Computed values

RuBaO<sub>2</sub>S in P4/mmm, No. 123 | DFT (PBEsol) | average volume per atom 15.7 Å³/atom
WTaVC<sub>3</sub> in P3m1, No. 156 | DFT (PBEsol) | average volume per atom 10.0 Å³/atom
MoTi in Pm-3m, No. 221 | PET-OMat-S (machine-learned potential) | average volume per atom 15.8 Å³/atom
NiCoTe<sub>2</sub> in P-3m1, No. 164 | SevenNet-0 (machine-learned potential) | average volume per atom 18.1 Å³/atom
GeBi<sub>3</sub>SbS<sub>7</sub> in P3m1, No. 156, (0001) plane strained biaxially by -2% | DFT-LDA | average volume per atom 22.7 Å³/atom
Be in P6<sub>3</sub>/mmc, No. 194, (0001) plane strained biaxially by +0.8% | DFT (PBEsol) | average volume per atom 8.0 Å³/atom [expt.: unstrained Be (P63/mmc): volume 8.11 Å³/atom (diffraction)]
15R-SiC in R3m | MACE-MPA-0 (machine-learned potential) | average volume per atom 10.6 Å³/atom [expt.: SiC (P3m1): volume 10.35 Å³/atom (diffraction)]
B4 ZnO | vdW-DF-C09 | average volume per atom 11.8 Å³/atom [expt.: volume 11.80 Å³/atom (diffraction)]
rutile TiO<sub>2</sub>, (001) plane strained biaxially by +3.6% | DFT (PBEsol) | average volume per atom 10.9 Å³/atom [expt.: unstrained TiO2 (P42/mnm): volume 10.41 Å³/atom (diffraction)]
double perovskite Pb<sub>2</sub>ScSbO<sub>6</sub> | SevenNet-l3i5 (machine-learned potential) | average volume per atom 13.7 Å³/atom
Sn<sub>4</sub>PbS<sub>2</sub>Te<sub>3</sub> in I4mm, No. 107 | PET-MAD-S 1.6 (machine-learned potential) | average volume per atom 30.6 Å³/atom
ordered CuS<sub>0.5</sub>Se<sub>0.5</sub> in P3m1, No. 156, (100) plane strained biaxially by -3% | SevenNet-l3i5 (machine-learned potential) | average volume per atom 17.9 Å³/atom